Calculated properties

When Ag (Fm-3m) is measured, the shear modulus is 28 GPa (single crystal), the Young's modulus is 75.8 GPa (fcc, average), the C11 is 122 GPa (cubic, single crystal, 298 K, adiabatic), the C12 is 93 GPa (cubic, single crystal, 298 K, adiabatic) and the C44 is 46.1 GPa. PET-OMAD-S (machine-learned potential) predicts that fcc Ag has a G_VRH of 40.62 GPa, a VRH Young's modulus of 108.8 GPa, an elastic stiffness c11 of 148.2 GPa, an elastic stiffness c12 of 94.59 GPa and an elastic stiffness c44 of 53.70 GPa.
SevenNet-0 (machine-learned potential) predicts that Cu2NiCo3 (C2/m, monoclinic) has a G_VRH of 51.99 GPa, a VRH Young's modulus of 142.2 GPa, an isotropic Poisson ratio (VRH) of 0.368, a longitudinal sound velocity v_l (polycrystalline) of 5.285 km s⁻¹, an aggregate shear-wave velocity V_S of 2.418 km s⁻¹ and an elastic-constant Debye temperature T_D of 361.7 K.
MACE-MPA-0 (machine-learned potential) gives W3NbTa (I4mm, tetragonal) a G_VRH of 108.6 GPa, a VRH Young's modulus of 291.4 GPa, an elastic stiffness c11 of 505.6 GPa, an elastic stiffness c12 of 200.9 GPa, an elastic stiffness c13 of 208.5 GPa and an elastic stiffness c33 of 520.4 GPa.
PET-OMat-S (machine-learned potential) predicts that SnLiKN2 (P-4m2, tetragonal) has a G_VRH of 21.27 GPa, a VRH Young's modulus of 56.16 GPa, an elastic stiffness c11 of 120.9 GPa, an elastic stiffness c12 of 32.35 GPa, an elastic stiffness c13 of 23.94 GPa and an elastic stiffness c33 of 78.39 GPa.
EAM (force field) predicts that Pt3Co2Fe (P4/mmm, tetragonal) has a G_VRH of 63.04 GPa, a VRH Young's modulus of 173.1 GPa, an elastic stiffness c11 of 337.2 GPa, an elastic stiffness c12 of 159.1 GPa, an elastic stiffness c13 of 205.3 GPa and an elastic stiffness c33 of 243.7 GPa.
EAM (force field) predicts that Fe3Co2 (Fmmm) has a G_VRH of 63.87 GPa, a VRH Young's modulus of 171.5 GPa, an isotropic Poisson ratio (VRH) of 0.342, a longitudinal sound velocity v_l (polycrystalline) of 5.672 km s⁻¹, an aggregate shear-wave velocity V_S of 2.778 km s⁻¹ and an elastic-constant Debye temperature T_D of 412.1 K.
PBE+D3(BJ) predicts that SnHfSeS3 (C2/m, monoclinic) has a G_VRH of 21.19 GPa, a VRH Young's modulus of 53.11 GPa, a maximum phonon frequency at Γ (simulation cell) of 322.2 cm^-1, a ΔE_mix vs. P-3m1 Sn2SeS3 and P-3m1 Hf2SeS3 of 49.79 meV atom⁻¹ and an isotropic Poisson ratio (VRH) of 0.253.
PBEsol gives ordered Na0.5Li0.5NbO3 (R3, rhombohedral) a G_VRH of 38.52 GPa, a VRH Young's modulus of 100.1 GPa, an elastic stiffness c11 of 209.7 GPa, an elastic stiffness c12 of 108.9 GPa, an elastic stiffness c13 of 25.62 GPa and an elastic stiffness c33 of 100.2 GPa.